Simulation summary

tetragonal MoBaO4, (001) in-plane biaxial strain of -1.5%
functional: B3PW91
calculated bandgap energy: 6.05 eV
experimental value: MoBaO4 (I41/a): optical gap = 4.43 eV (at an unstated temperature, by optical absorption, on a single crystal)

calcium magnesium platinum germanide Ca2MgPt4Ge3 in P-4m2, tetragonal, (110) in-plane biaxial strain of -3%
functional: HSE06 hybrid DFT
calculated bandgap energy: 0.00 eV

titanium ruthenium nickel antimonide Ti2RuNiSb2 in I-42d, tetragonal
functional: DFT (PBEsol)
calculated bandgap energy: 0.37 eV

B2F3I3 in P-6, at 1 GPa
functional: HSE06+D3
calculated bandgap energy: 3.41 eV

Ga2BP2As in I-4m2, tetragonal
functional: PBEsol+D3(BJ)
calculated bandgap energy: 0.46 eV

C6Cl4Se6Ru2 in C2/m, monoclinic, 2 GPa
functional: DFT-LDA
calculated bandgap energy: 1.08 eV

Hf2NbS5Te in Cm, -0.5% uniaxial strain along [100]
functional: rev-vdW-DF2
calculated bandgap energy: 0.00 eV

rubidium silver copper telluride Rb2AgCuTe2 in P-6m2, hexagonal
functional: r2SCAN meta-GGA
calculated bandgap energy: 0.77 eV

Co3Sn2 in P4/mmm
functional: optPBE-vdW
calculated bandgap energy: 0.00 eV

intermetallic PdCuSn6 in R-3, rhombohedral, in the unit cell of PdAuSn6
functional: DFT-LDA
calculated bandgap energy: 0.00 eV

KTlO in C2/m, +0.8% uniaxial strain along [100]
functional: GW (G₀W₀@HSE06)
calculated bandgap energy: 2.39 eV

B1 CdS
functional: DFT (PBEsol)
remark: doubtful: the gap is so narrow that the bands may be crossed or inverted
calculated bandgap energy: 0.10 eV
experimental value: CdS (P63mc): band gap = 2.53 eV (298 K)

intermetallic MnCoPd2Ni2 in P2/m, monoclinic, +0.75% axial strain in the [010] direction
functional: r2SCAN meta-GGA
calculated bandgap energy: 0.00 eV

SnSiO4 in P312, trigonal, (0001) in-plane biaxial strain of +3%
functional: DFT (PBEsol)
calculated bandgap energy: 1.98 eV

Tl3ZnAsSe4 in P1, triclinic, in the unit cell of ZnIn3AsSe4
functional: HSE06 hybrid DFT
calculated bandgap energy: 0.74 eV

Nb3Si5C8 in P3m1, trigonal
functional: HSE06 hybrid DFT
calculated bandgap energy: 0.00 eV

TiTa2Mo5 in I4/mmm, +1.6% uniaxial strain along [110]
functional: HSE06 hybrid DFT
calculated bandgap energy: 0.00 eV

Gd2S3-type Y2O3 in Pnma, +1.6% biaxial strain in the (001) plane, other dimensions held
functional: HSE06 hybrid DFT
calculated bandgap energy: 4.34 eV
experimental value: unstrained Y2O3 (cubic, Ia-3): band gap = 5.6 eV

NiCo3Ti2SiGe3 in P1, triclinic
functional: DFT (PBEsol)
calculated bandgap energy: 0.00 eV

Mg2CdHgTe4 in I-4, -3% biaxial strain in the (001) plane
functional: DD-RSH-CAM
calculated bandgap energy: 2.05 eV

rhombohedral KNbO3 in R3m, +0.75% shear strain between [11-20] and [1-100]
functional: HSE06 hybrid DFT
calculated bandgap energy: 3.87 eV

TaWO5 in C2/c, on the lattice of VWO5
functional: HSE06 hybrid DFT
calculated bandgap energy: 0.00 eV

intermetallic HfZrIn6 in P4/mmm, tetragonal
functional: DFT (PBEsol)
calculated bandgap energy: 0.00 eV

Cd5Zn2S6Se in R3m, -3% uniaxial strain along [0001], other dimensions held
functional: r2SCAN meta-GGA
calculated bandgap energy: 1.70 eV

intermetallic HfCdMg2 in P4/mmm, tetragonal
functional: HSE12+SOC
calculated bandgap energy: 0.00 eV

CdPbSTe in I-4m2, tetragonal
functional: r²SCAN+rVV10
calculated bandgap energy: 0.00 eV

barium manganese osmium oxide BaMnOsO6 in P312, trigonal, parallel spins
functional: AM05
calculated bandgap energy: 0.00 eV

manganese nickel gallium nitride Mn2NiGaN in P4/mmm, tetragonal
functional: HSE06 hybrid DFT
calculated bandgap energy: 0.00 eV

AlMo5 in Cmmm
functional: HISS
calculated bandgap energy: 0.00 eV

HfAgCuRb2Te4 in C222, orthorhombic, 1 GPa
functional: HSE06 hybrid DFT
calculated bandgap energy: 2.06 eV

Mg2SnSi2O8 in C2/m
functional: B3LYP
calculated bandgap energy: 5.83 eV

Ga2Ir4Sr4SiGe in I4mm, tetragonal
functional: optB88-vdW
calculated bandgap energy: 0.00 eV